PBEsol run on CsKH2I4 (I422, #97) (remark: without LO-TO splitting) finished: ω_max(Γ) = 900 1/cm
PET-MAD-S 1.6 (machine-learned potential) run on YTiP2 (R-3m, #166) (remark: without LO-TO splitting) finished: ω_max(Γ) = 332 1/cm
HSE06 run on Zr5TiSn2 (I4/mmm) (remark: without LO-TO splitting) finished: ω_max(Γ) = 199 1/cm
r²SCAN run on KBaSrO6I (R3, #146) (remark: without LO-TO splitting) finished: ω_max(Γ) = 688 1/cm
PET-OMAD-S (machine-learned potential) run on Ta3Mo5 (P-4m2, #115) (remark: without LO-TO splitting) finished: ω_max(Γ) = 242 1/cm
MACE-MPA-0 (machine-learned potential) run on Hg6S3Se2Te (P3m1, #156) (remark: without LO-TO splitting) finished: ω_max(Γ) = 241 1/cm
r²SCAN run on cubic BAs, uniaxial [110] strain of +1.6% (remark: without LO-TO splitting) finished: ω_max(Γ) = 699 1/cm [measured: unstrained BAs (zinc blende, F-43m): highest zone-centre phonon = 698 cm⁻¹ (single crystal, 294 K, Raman spectroscopy)]
HSE06 run on KRbIn2As2O (Cm), +0.75% shear strain between [010] and [100] (remark: without LO-TO splitting) finished: ω_max(Γ) = 591 1/cm
PBEsol run on Cd5Cu (P4/mmm, #123) (remark: without LO-TO splitting) finished: ω_max(Γ) = 158 1/cm
r²SCAN run on Mg4NiRh (Cmmm, #65), (010) plane strained biaxially by -3%, remaining dimensions unchanged (remark: without LO-TO splitting) finished: ω_max(Γ) = 343 1/cm
HSE06 run on Li2CdSn (F-43m, #216) (remark: without LO-TO splitting) finished: ω_max(Γ) = 283 1/cm
PBEsol run on Nb2VMn3 (P4/mmm, #123) (remark: without LO-TO splitting) finished: ω_max(Γ) = 337 1/cm
r²SCAN run on B2Al3P2As3 (R3m, #160) (remark: without LO-TO splitting) finished: ω_max(Γ) = 743 1/cm
PET-OMAD-S (machine-learned potential) run on KYS2 (R-3m, #166) (remark: without LO-TO splitting) finished: ω_max(Γ) = 266 1/cm
EAM (force field) run on TiNi2 (Fd-3m, #227), uniaxial [001] strain of +1.6% (remark: without LO-TO splitting) finished: ω_max(Γ) = 401 1/cm
PET-OMat-S (machine-learned potential) run on SrAuSn2Si (I4mm, #107) (remark: without LO-TO splitting) finished: ω_max(Γ) = 326 1/cm
r²SCAN run on Ta2Mo3 (R-3m, #166), using the V2Mo3 cell parameters (remark: without LO-TO splitting) finished: ω_max(Γ) = 297 1/cm
r²SCAN run on CoIr3Sb4Te4 (R3, #146) (remark: without LO-TO splitting) finished: ω_max(Γ) = 235 1/cm
optB88-vdW run on HfPt3 (Pm-3m, #221), using the VPt3 cell parameters (remark: without LO-TO splitting) finished: ω_max(Γ) = 198 1/cm
PBEsol run on BaPbIn2N2 (Imma, #74) (remark: without LO-TO splitting) finished: ω_max(Γ) = 558 1/cm
PBEsol run on CaV2O6 (C2/m, #12) (remark: without LO-TO splitting) finished: ω_max(Γ) = 995 1/cm [measured: highest zone-centre phonon = 958 cm⁻¹ (powder, Raman spectroscopy)]
r²SCAN run on Fe3CoPt2 (P4/mmm) (remark: without LO-TO splitting) finished: ω_max(Γ) = 274 1/cm
PBEsol run on La3ScO (Pm-3m, #221) (remark: without LO-TO splitting) finished: ω_max(Γ) = 321 1/cm
r²SCAN run on SrLa2S2H4 (I4/mmm, #139), using the SrAc2S2H4 cell parameters (remark: without LO-TO splitting) finished: ω_max(Γ) = 981 1/cm
r²SCAN run on Ta2Ag (P4/nmm), on the lattice of Ta2Pd (remark: without LO-TO splitting) finished: ω_max(Γ) = 192 1/cm
r²SCAN run on La2Ni3Ge (P-6m2, #187), under biaxial strain of -1% in the (0001) plane (remark: without LO-TO splitting) finished: ω_max(Γ) = 254 1/cm
PET-OMat-S (machine-learned potential) run on In3Ga3N5As (P3m1) (remark: without LO-TO splitting) finished: ω_max(Γ) = 680 1/cm
SevenNet-l3i5 (machine-learned potential) run on Sr2SiF8 (C2/m), +1% uniaxial strain along [001] (remark: without LO-TO splitting) finished: ω_max(Γ) = 787 1/cm
r²SCAN run on GaB2N2P (I-4m2), at 9 GPa (remark: without LO-TO splitting) finished: ω_max(Γ) = 977 1/cm
PBEsol run on Cu2HgPbTe4 (I-42m) (remark: without LO-TO splitting) finished: ω_max(Γ) = 178 1/cm
PET-OMat-S (machine-learned potential) run on VNi5 (Cmmm, #65) (remark: without LO-TO splitting) finished: ω_max(Γ) = 284 1/cm
PBEsol run on Cs2LiInF6 (P-3m1, #164), [11-20], [0001] shear strain component = +2.25% (remark: without LO-TO splitting) finished: ω_max(Γ) = 504 1/cm